triclinic ordered TeI₀.₇₅Cl₀.₂₅ in P-1, No. 2 by r2SCAN+D4 → enthalpy of formation -0.15 eV per atom
trigonal Be2 F5 Rb1 in P321, No. 150 by r2SCAN → theoretical density 2.86 g/cc, energy relative to the most stable decomposition products -7 meV atom⁻¹, atomisation energy per atom 5.02 eV per atom
tetragonal H2 Mg7 O8 in I4/mmm, No. 139 by r2SCAN → modulus of rigidity (G) 99 GPa, elastic modulus 240 GPa
tetragonal Cu2 In2 S4 Ti1 in P4₂/mcm, No. 132 by r2SCAN+rVV10 → magnetic moment per atom 0.00 μ_B/atom
tetragonal Cr2 O6 Re1 in P4₂/mnm, No. 136 by r2SCAN+U → magnetic moment per atom 0.78 μ_B/atom
orthorhombic Be₄Si₂O₇(OH)₂·H₂O in Imm2, No. 44 by r2SCAN+rVV10 → magnetic moment per atom 0.00 μ_B/atom
La4Y2OsCd2 in Immm by r2SCAN → volume per atom 30.9 Å3/atom
trigonal F2 Li3 Mn1 O3 Sc1 in P3m1, No. 156 by r2SCAN+U → theoretical band gap Eg 3.00 eV
Ti5ZnIn3 in P63/mcm by PBE → volume per atom 18.5 Å3/atom
TlPd2S3 in P-3m1 by PBE → volume per atom 22.7 Å3/atom
hexagonal gallium metaphosphate in P-6c2, No. 188 by G0W0 with the Bethe-Salpeter equation (from r2SCAN) → lowest direct exciton energy (G0W0+BSE) 7.85 eV, theoretical electron–hole binding energy counted in the optical gap E_opt 1.22 eV
orthorhombic Na2 O6 Si2 Zn1 in Fdd2, No. 43 by r2SCAN → volume per atom 12.8 Å3/atom [measured: volume = 12.87 Å³/atom (diffraction)]
orthorhombic K1 Mn1 O2 in Pmmn, No. 59, transition: Néel by r2SCAN+U+rVV10 fit to orders → Curie-Weiss temperature from energy mapping -249 K, spin-wave bandwidth from exchange constants fitted to magnetic orderings 26 meV, spin-wave velocity (total-energy mapping) 11.1 km s⁻¹
KV2O4 in P21/m by r2SCAN+U → theoretical density 3.58 g/cc, energy relative to the most stable decomposition products 25 meV atom⁻¹
triclinic Ca1 O11 V5 in P-1, No. 2 by r2SCAN → maximum local magnetic moment 1.29 μ_B, saturation magnetization 0.00 T, energy advantage of parallel spin alignment over the best alternative arrangement -31 meV per magnetic atom
hexagonal Mg1 Mn1 Te3 V1 in P-6m2, No. 187 by PBEsol+DMFT at 600 K → magnetic-ion share of the DOS at whichever edge of that gap has the smaller share 43 %
Hg4O2BrF in Pc by r2SCAN+D4 → magnetic moment per atom 0.00 μ_B/atom
triclinic F11 O2 P3 in P1, No. 1 by r2SCAN+D4 → magnetic moment per atom 0.00 μ_B/atom
cubic Bi1 K1 Li2 in Fm-3m, No. 225 by r2SCAN → theoretical density 4.40 g/cc, energy relative to the most stable decomposition products 61 meV atom⁻¹, atomisation energy per atom 2.12 eV per atom
cubic Ac2 Mn1 O6 Pt1 in Fm-3m, No. 225 by r2SCAN+U → magnetic moment per atom 0.00 μ_B/atom
monoclinic titanium trisulfide in P2₁/m, No. 11 by vdW-DF-cx → enthalpy of formation -1.10 eV per atom
B2O3 in I-42d by r2SCAN → magnetic moment per atom 0.00 μ_B/atom
orthorhombic As1 Fe4 K1 Te3 in Amm2, No. 38 by r2SCAN linear response → energy width of the spin-wave dispersion from a linear-response (LR) calculation 383 meV, Weiss temperature from linear-response exchange parameters -284 K, magnon velocity vm calculated by the linear-response method 59.7 km s⁻¹
cubic Cu3 Mg1 S4 Sc1 in P-43m, No. 215 by HSE06 → theoretical Eg (direct) 2.87 eV
rhombohedral Fe1 Li1 Se2 in R3m, No. 160 by r2SCAN+rVV10 → theoretical density 4.16 g/cc, energy relative to the most stable decomposition products 139 meV atom⁻¹, atomisation energy per atom 3.60 eV per atom
hexagonal F6 K2 Np1 in P-62m, No. 189 by r2SCAN → volume per atom 15.2 Å3/atom
orthorhombic I3 Mn1 P1 Zn2 in Pmmn, No. 59 by r2SCAN → enthalpy of formation -0.60 eV per atom
YPt2Al in Fm-3m by r2SCAN → enthalpy of formation -1.04 eV per atom
stannite Cu2ZnSiS4 in I-42m by HSEsol → theoretical band gap Eg 2.57 eV [measured: Cu2ZnSiS4 (phase not stated): optical gap = 3.25 eV (300 K, unpolarized, absorption)]
hexagonal Na1 Nb1 O2 in P6₃/mmc, No. 194 by r2SCAN+rVV10 → modulus of rigidity (G) 116 GPa, elastic modulus 282 GPa
monoclinic ordered Zr₂.₅Ti₀.₅O in C2, No. 5 by r2SCAN → theoretical density 6.45 g/cc, energy relative to the most stable decomposition products 45 meV atom⁻¹, atomisation energy per atom 6.34 eV per atom, Fermi-level density of states 0.73 per eV per atom
hexagonal Ba2 Ga2 Si1 Zn1 in P-6m2, No. 187 by r2SCAN → theoretical density 5.06 g/cc, energy relative to the most stable decomposition products 0 meV atom⁻¹, atomisation energy per atom 3.17 eV per atom, Fermi-level density of states 0.26 per eV per atom